formula & symmetry & system & functional & average volume per atom [Å3/atom] & measured \\
\hline
Ba3Sr3Pb2S2 & P-4m2 & - & PBE & 40.9 & - \\
η-AuSn4 & Ccce, No. 68 & - & PBEsol & 24.9 & AuSn4 (Aea2): volume = 24.84 Å³/atom (diffraction) \\
manganese bismuth (MnBi) & P63/mmc, No. 194 & FM state & PBE & 23.2 & MnBi (P63/mmc): volume = 24.50 Å³/atom (diffraction) \\
Nb3 O8 W1 & C2/m, No. 12 & ε_[010] = +0.75%, uniaxial & PBE & 11.8 & - \\
Cu2 Ni1 Zn1 & P4/mmm, No. 123 & ε_[110] = +0.8%, uniaxial & LDA & 11.1 & unstrained Cu2 Ni1 Zn1 (P4/mmm): volume = 12.01 Å³/atom (diffraction) \\
skutterudite iridium triantimonide & - & ε_[111] = +0.8%, uniaxial & r²SCAN & 25.5 & unstrained IrSb3 (Im-3): volume = 24.76 Å³/atom (diffraction) \\
C1 Mo3 N3 Ti1 & P3m1, No. 156 & -1.6% isotropic strain within the (0001) plane & PBEsol & 9.6 & - \\
NbV2Si6 & C222 & at 2 GPa & MACE-MPA-0 (machine-learned potential) & 13.2 & - \\